At the r²SCAN+rVV10 level, MgZn₄Se₅ [I4̄m2] shows a magnetic moment of 0.00 Bohr magnetons per atom.
According to r²SCAN+rVV10, Mg₂Ti₇C₇O₂ [I4/mmm] has an enthalpy of formation of -1.40 eV/atom.
According to r²SCAN+rVV10, MgZr₄Pt₄Au₂Pb₄Sn (100) [I4̄] has a surface energy per unit area of 1.49 J m⁻².
According to r2SCAN, a neutral N vacancy defect (VN) in Al₇C₃N₃ [P6₃mc] has a change in net magnetic moment per vacancy of 0.00 μ_B.
According to r2SCAN, AlTi₄N₄ [I4/m] has a calculated band gap of 0.00 eV.
At the r²SCAN+rVV10 level, Na5InC12(BH4)2 [P3m1] shows a K_0 of 70 GPa.
According to HSE06, Sr₂Si₅N₈ [Pnma] has a calculated direct gap E_g^dir of 4.64 eV. As measured, Sr2Si5N8 (Pmn21) has an optical gap of 4.68 eV (at an unstated temperature, by diffuse reflection, on a powder).
According to r²SCAN+U, Co7AuAs16O48 [P1] has a magnetic moment of 0.06 Bohr magnetons per atom.
At the HSE06 level, TlZnB₅O₁₀ [P2₁/c] shows a calculated band gap of 3.39 eV.
At the HSE06 level, In₂GeI₈ [C2/m] shows a calculated direct gap E_g^dir of 2.52 eV.
At the HSE06 level, Na₂LiAs [P6₃/mmc] shows a calculated band gap of 1.12 eV.
According to r2SCAN, the (103) surface of LaCuSb2 [I4/mmm] has a work function Φ of 4.50 eV.
At the r2SCAN level, CdAl₂SiP₄ [Cmc2₁] shows a volume per atom of 20.9 Å³/atom.
At the r²SCAN+rVV10 level, Y₇Bi₃Te₆ [P3̄1m] shows a volume per atom of 33.4 Å³/atom.
At the optB86b-vdW level, GeAs₂Se [Pmc2₁] shows an enthalpy of formation of -0.03 eV/atom.
According to r2SCAN, Rb₂NaGdH₆ [Fm3̄m] has a calculated band gap of 2.90 eV.